First-principles data

Crystal & Symmetry & System & measured & Method & Remark & Theoretical band gap [eV] \\
\hline
PdZrSi & Pnma, #62 & at 6 GPa & - & vdW-DF & - & 0.00 \\
C$_{12}$H$_{12}$Cl$_4$CuN$_2$ & P$\bar{1}$, #2 & - & - & r²SCAN+D3(BJ)-ATM & - & 1.14 \\
Cu2MoCl6 & R-3 & -0.75% biaxial strain in the (0001) plane & - & DFT-LDA & - & 0.00 \\
Co6Mg3Al2Si & Immm & at 3 GPa & - & AM05 & - & 0.00 \\
Al$_5$CdIr$_6$ & Cmmm, #65 & - & - & HSE06 hybrid DFT & - & 0.00 \\
FeSi-type AlPt & - & - & band gap = 0 eV (a metal, no gap) & SCAN & - & 0.00 \\
Al$_3$InN$_2$As$_2$ & R3m, #160 & - & - & HSE06 hybrid DFT & - & 0.00 \\
AgLiCdSiSe4 & I-4 & - & - & vdW-DF3-opt1 & - & 1.03 \\
MnMg$_6$As$_2$ & P$\bar{6}$2c, #190 & - & - & HSE06 hybrid DFT & not the ground state & 0.00 \\
Al$_5$Ni$_2$La & Immm, #71 & - & - & SCAN+rVV10 & - & 0.00 \\
AlMn$_3$V$_2$ & P4/mmm, #123 & - & - & r²SCAN+SOC & doubtful & 0.00 \\
Mn$_3$MgSSe$_3$ & P3m1, #156 & - & - & PBEsol+DMFT & - & 2.50 \\